First-principles data

With LDA, we obtain for ClCs (Pm-3m, cubic) (-4.5% biaxial strain in the (110) plane) a mean atomic volume of 29.5 A^3/atom. Experiment gives unstrained ClCs (Pm-3m) a volume of 35.04 Å³/atom (diffraction).
With HSE06@PBE, we obtain for ordered Na1.5Li1.5Sb (P3m1, trigonal) (on the lattice of Na3Li3As2) a theoretical smallest direct gap of 1.974 eV.